With r2SCAN meta-GGA, we obtain for a (001) film of Ir4Sn6Zr (ca. 10 Å thick, in the ordered crystal's own setting, outermost Sn sites occupied by Ge) a WF of 4.87 eV.
With r2SCAN meta-GGA, we obtain for a (100)-oriented tetragonal AlBCu2Se4 surface in I-4 (film thickness 5.4 Å) (remark: doubtful: the cells may differ in a second way, such as a distortion that only some of them made, so their differences needn't come from the stated change) an ionization potential of 5.85 eV.
Calculations on a (100)-oriented tetragonal AlB2Fe2 surface in P4/mbm (film thickness 8.3 Å) with HSE06 hybrid DFT yield a magnetic moment of 0.76 μB per atom.
Calculations on substitutional nitrogen on the boron site (7-fold site) in rhombohedral B4Ni in R-3m (1 in every 52 substituted) with r²SCAN+SOC yield an energy of substitution of 1.27 eV.
With DFT (PBEsol), we obtain for a (11-20)-oriented rhombohedral MgS2Sc surface in R-3m (film thickness 3.6 Å) a WF of 2.98 eV.
Calculations on neutral interstitial fluorine in double perovskite Bi2MnNiO6 in P21/c (40-atom supercell, referenced to the pure elements) with HSE06 hybrid DFT (remark: doubtful: it includes the strain energy of another functional's geometry) yield an E_form of 1.17 eV.
With r2SCAN meta-GGA, we obtain for tetragonal Se4V5 in I4/m an electronic DOS in a window of about ±0.2 eV centered on the Fermi energy of 0.702 states/eV per atom.
With N12, we obtain for a (001)-oriented monoclinic Sc2Y3 surface in C2/c (film thickness 4.1 Å) a WF of 2.87 eV.
With r2SCAN meta-GGA, we obtain for a neutral chromium vacancy in cubic CrGeV6 in Pm-3 (32-atom supercell, referenced to the pure elements) an E_form of 2.60 eV.
With DFT (PBEsol), we obtain for substitutional boron on the carbon site (next to 4 Nb and 2 V) in monoclinic C5Nb4V in C2/m (1 in every 15 substituted) an electronic DOS in a window of about ±0.4 eV centered on the Fermi energy of 0.414 states/eV per atom.
Calculations on Pt2Ni5 in C2/m with DFT (PBEsol) yield a softest optical mode frequency at q = 0 (negative if unstable) of 109.0 1/cm.
With evGW@r²SCAN, we obtain for alpha-B in R-3m a calculated widest band gap in the vicinity of the Fermi level of 2.098 eV and a calculated E_LUMO − E_HOMO of 2.098 eV. In experiments on B (phase not stated), the band gap is 1.55 eV (298 K).
With r2SCAN meta-GGA, we obtain for monoclinic F4O2OsRb2 in C2/m (remark: doubtful: two programs disagree under PBEsol) an atomic volume of 16.3 Å³ per atom.
With SevenNet-l3i5 (machine-learned potential), we obtain for Ca2SiO4 in C2/c an atomic volume of 14.0 Å³ per atom. When Ca2SiO4 (P21/c) is measured, the volume is 12.24 Å³/atom (diffraction).
With PBEsol+DMFT, we obtain for tetragonal Cu4FeS4 in I-42m a largest long-lived d-shell local moment in the paramagnetic state of 2.809 μ_B and an instantaneous d-shell moment (maximum over sites) of 3.014 μ_B.
With HSE06 hybrid DFT, we obtain for monoclinic F4MnZn in P21/c (remark: not the ground state) a lattice parameter a of 5.794 angstrom, a unit-cell edge length b of 4.843 angstrom, a unit-cell parameter c of 5.798 angstrom, a mass density of 4.322 g/cm3, a ⟨d_NN⟩ of 2.057 angstrom and a β (conventional cell) of 112.0 degrees.